DFT-HSE06 run on HfTi2Mo [Immm, No. 71] finished: frequency of the lowest Γ-point optical mode (negative values denote imaginary frequencies) = 104.3 cm-1
DFT-HSE06 run on TaRh2Zn [P4/mmm, No. 123] (remark: without LO-TO splitting) finished: maximum zone-center phonon frequency (no LO-TO splitting) = 202 cm-1
PBE0 run on RbKMgH4 [I4mm], at 20 GPa finished: calculated minimum direct band gap = 5.649 eV
DFT-PBEsol run on HfTaMo2C4 [Cmmm] finished: V/N = 10.8 A^3/atom
PBEsol+D3 run on Ba2La2InGa3Al4 [I4mm, No. 107] finished: heat of formation = -0.41 eV per atom
PET-OMat-S (machine-learned potential) run on HfTiCu [I4mm, No. 107], under uniaxial strain of -3% in the [100] direction finished: frequency of the lowest Γ-point optical mode (negative values denote imaginary frequencies) = 133.9 cm-1
DFT-r2SCAN run on Sn2Ge2SSe3 [R3m, No. 160] finished: lattice parameter a = 4.018 Å, cell parameter along the c axis = 43.51 Å, crystal density = 5.338 g/cc, avg. NN distance rNN = 2.704 Å, shortest center-to-vertex distance in the Sn coordination polyhedron = 2.701 Å, largest Sn–ligand distance in the first coordination shell = 3.335 Å
DFT-HSE06 run on PbGe3Se2Te2 [Cm, No. 8] finished: heat of formation = -0.20 eV per atom
DFT (LDA) run on CsLaLuF7 [Amm2] (remark: doubtful: it includes the strain energy of another functional's geometry) finished: heat of formation = -4.01 eV per atom
HSE06+BSE run on ringwoodite (magnesium orthosilicate) finished: lowest direct exciton binding energy = 0.752 eV, refractive index n at 589 nm with electron-hole interaction = 1.705; vs lab value: Mg2SiO4 (forsterite, Pnma): refractive index 1.7
DFT-HSE06 run on AlY2LuO6 [P3m1, No. 156] finished: calculated minimum direct band gap = 4.812 eV
DFT-r2SCAN run on ZrCuAg2 [I-4m2, No. 119], constrained to the ZrAuAg2 lattice finished: avg. NN distance rNN = 2.893 Å, average nearest-neighbor distance at the 12-coordinate Cu site = 2.980 Å
DFT-PBEsol run on Cs2KOCl [P4/mmm, No. 123] finished: Debye temperature from elastic constants = 172.7 K
PET-OMat-S (machine-learned potential) run on CaMgRh2Ge2 [P-3m1] finished: V/N = 18.5 A^3/atom
DFT-r2SCAN run on InGaN2 [P3m1], -1% uniaxial strain along [0001] finished: frequency of the lowest Γ-point optical mode (negative values denote imaginary frequencies) = 105.7 cm-1
DFT-r2SCAN run on Cd4Hg2STe5 [P3m1], +1% biaxial strain in the (0001) plane finished: frequency of the lowest Γ-point optical mode (negative values denote imaginary frequencies) = 11.39 cm-1
rev-vdW-DF2 run on 2H-tantalum diselenide finished: density of states N(E) averaged over approximately EF ± 0.2 eV = 0.832 states/eV per atom
DFT-HSE06 run on KLiBe2Bi2 [P-3m1, No. 164] finished: calculated band gap = 0.97 eV
HSE06+D3 run on orthorhombic Sb2Se3 [Pnma], -1% biaxial strain in the (100) plane (remark: without LO-TO splitting) finished: maximum zone-center phonon frequency (no LO-TO splitting) = 242 cm-1; vs lab value: Sb2Se3 (Pnma): highest zone-centre phonon 213 cm⁻¹ (at 300 K, by Raman spectroscopy, on a single crystal)
DFT-r2SCAN run on Ag2SiSe2Te [Cmc21, No. 36] finished: crystal density = 5.481 g/cc, avg. NN distance rNN = 2.429 Å, lattice parameter a = 12.31 Å, b-axis lattice constant = 7.443 Å, cell parameter along the c axis = 7.003 Å, average nearest-neighbor distance at the 4-coordinate Si site = 2.419 Å
TPSSh run on GeCl2 [P212121] finished: calculated band gap = 3.24 eV
r2SCAN+rVV10 run on Pb2Sn2HgS5 [Cm, No. 8], biaxially strained by +0.75% in the (010) plane finished: strain-induced change in total energy = 0.876 meV atom⁻¹, average in-plane stress (tensile positive) = 0.732 GPa
DFT-PBEsol run on Ni5Cd [P4/mmm, No. 123] finished: bulk modulus B = 186 GPa
PBE0 run on CdZnSSe [Pmm2, No. 25] finished: calculated band gap = 2.65 eV; vs lab value: Cd0.5Zn0.5S0.5Se0.5 (wurtzite, P63mc): band gap 2.43 eV (film, 300 K, optical transmission)
r2SCAN50 run on Hf2SnSiO8 [Cmm2, No. 35] finished: calculated minimum direct band gap = 8.251 eV
DFT-PBEsol run on Ca3NF3 [Pm-3m, No. 221] finished: mh* (harmonic average over directions) = 0.633 m₀, arithmetic mean of the Voigt and Reuss shear moduli = 55.70 GPa, Young's modulus E in the Hill approximation = 135.9 GPa, second-order elastic constant C11 = 177.5 GPa, second-order elastic constant C12 = 32.38 GPa
DFT-r2SCAN run on SnSi3 [P3m1], +1.5% biaxial strain in the (0001) plane finished: V/N = 24.1 A^3/atom
r2SCAN+rVV10 run on Hf2S3 [R-3m, No. 166] finished: density of states N(E) averaged over approximately EF ± 0.2 eV = 0.270 states/eV per atom
DFT (LDA) run on Sc8Zr2ZnHg [I4/mmm, No. 139] (remark: doubtful: it includes the strain energy of another functional's geometry) finished: heat of formation = -0.10 eV per atom
DFT (LDA) run on CaCuGe [P63/mmc, No. 194] (remark: doubtful: it relaxed to a cell whose proportions differ from the given one's by over 8%) finished: density of states N(E) averaged over approximately EF ± 0.2 eV = 0.807 states/eV per atom
DFT-PBEsol run on Nb2Ru2CN3 [P2/m, No. 10] finished: frequency of the lowest Γ-point optical mode (negative values denote imaginary frequencies) = -127.6 cm-1
rVV10 run on Cu3AgBr4Cl4 [C2/m] finished: V/N = 24.5 A^3/atom